HSE06 gives Cd2Ga2S5 (C2) a calculated minimum vertical gap between the valence and conduction bands of 2.88 eV. r²SCAN gives 3C-SiC a calculated minimum vertical gap between the valence and conduction bands of 5.04 eV. Experiment gives it a smallest direct gap of 6.0 eV (3C, 298 K). r2SCAN+rVV10 predicts that 3R-NbS2 has a calculated minimum vertical gap between the valence and conduction bands of 0.32 eV. HSE06 gives Sr2Bi2O5 (Pnma) a calculated minimum vertical gap between the valence and conduction bands of 3.25 eV. BEEF-vdW predicts that Ti2Fe4AlSb (P4/mmm) has a calculated minimum vertical gap between the valence and conduction bands of 0.27 eV and a calculated band gap with SOC of 0.24 eV. HSE06 gives GaAlSeS2 (P-3m1) a calculated minimum vertical gap between the valence and conduction bands of 2.96 eV. HSE06 gives Cs2NdScS4 (P2/c) (remark: 4f levels left out) a calculated minimum vertical gap between the valence and conduction bands of 2.78 eV and a calculated band gap with SOC of 2.75 eV. HSE06 predicts that Li2ZnGaAlS5 (P2_1) has a calculated minimum vertical gap between the valence and conduction bands of 4.10 eV. r2SCAN+rVV10 predicts that Hg6SiAs2S2F6 (P3m1) has a calculated minimum vertical gap between the valence and conduction bands of 2.18 eV. HSE06 predicts that GaAl4As3P2 (Cmc2_1) has a calculated minimum vertical gap between the valence and conduction bands of 2.53 eV, a crystal density of 3.52 g/cm^3 and a signed distance to the hull of all other phases (positive above) of 16 meV per atom. r²SCAN gives UO3 (Pm-3m) a calculated minimum vertical gap between the valence and conduction bands of 2.01 eV. In the lab, UO3 (P21) shows a band gap of 2.17 eV (experimental value quoted from Idriss). HSE06 gives lammerite (Cu3(AsO4)2) (P21/c) a calculated minimum vertical gap between the valence and conduction bands of 3.90 eV.